Calculated properties

Within DFT (r2SCAN), InGaNSb (space group R3m) (remark: without LO-TO splitting) is found to have a highest zone-center phonon of 552 cm⁻¹. Within DFT (PBEsol), In<sub>2</sub>Ga<sub>2</sub>P<sub>3</sub>As (space group No. 160) ((0001) plane strained biaxially by -3%) is found to have a lattice constant a of 3.911 Å, a lattice constant c of 40.46 Å, a density of 4.991 g/cm³, a mean distance to the nearest neighbour of 2.407 Å, a shortest distance from As to its first shell of neighbours of 2.428 Å and a longest distance from As to its first shell of neighbours of 2.527 Å. ordered In<sub>0.5</sub>Ga<sub>0.5</sub>As (space group No. 156) was studied in DFT (PBE) (remark: without LO-TO splitting), where its highest zone-center phonon equals 233 cm⁻¹. ZnO (space group F-43m) (+3% uniaxial strain along [111], other dimensions held) was studied in Tersoff (force field) (remark: without LO-TO splitting), where its highest zone-center phonon equals 636 cm⁻¹. Experiment gives unstrained ZnO (P63mc) a highest zone-centre phonon of 551.7 cm⁻¹ (single crystal, 10 K, inelastic neutron scattering). Within HSE03, CaMnAsBi (space group I4/mmm) (remark: doubtful: the step to a band edge, which was taken from another method's bands, may not hold here) is found to have a calculated smallest direct gap of 0.189 eV. CuZnS<sub>2</sub> (space group No. 12) was studied in DFT (PBE), where its calculated band gap equals 0.00 eV. Within PET-OMAD-S (machine-learned potential), FePdAs<sub>2</sub>Se<sub>2</sub> (space group No. 4) (shear strain of +4.5% between the [100] and [010] directions) is found to have an energy relative to the unstrained cell of 7.043 meV/atom and a shear stress of 2.927 GPa. GeSb2O6 (space group R3) was studied in SevenNet-l3i5 (machine-learned potential), where its formation energy equals -1.20 eV per atom. fluorite CdF<sub>2</sub> ((001) plane strained biaxially by -3.6%) was studied in DFT (PBEsol), where its calculated smallest direct gap equals 3.357 eV. As measured, unstrained CdF2 (Fm-3m) has a smallest direct gap of 8.4 eV. Within DFT (PBEsol), NiCu<sub>2</sub>Al (space group No. 10) (remark: without LO-TO splitting) is found to have a highest zone-center phonon of 333 cm⁻¹. ZnGeAs<sub>2</sub> (space group No. 160) was studied in DFT (PBE), where its density of states within about 0.2 eV of the Fermi level equals 0.174 states/eV per atom and its mean Fermi velocity equals 4.304 10⁵ m/s. Within MACE-MPA-0 (machine-learned potential), MoRu (space group No. 187) is found to have a lowest optical phonon at the zone centre (negative if imaginary) of 88.33 cm⁻¹.